Simulation summary

beta-bismuth iron oxide by r²SCAN+U => band gap pressure coefficient 1.8 meV/GPa, computed derivative of the band gap with respect to ln V -0.33 eV, computed volume deformation potential of the minimum direct band gap -0.35 eV, d ln M/d ln V 0.11, bulk modulus 181 GPa [lab value: BiFeO3 (R3c): bulk modulus = 100 GPa (powder, synchrotron XRD in a diamond anvil cell at room temperature); BiFeO3 (rhombohedral, R3c): pressure slope of the gap = -58 meV/GPa (single crystal, below 3.4 GPa, optical absorption under pressure)]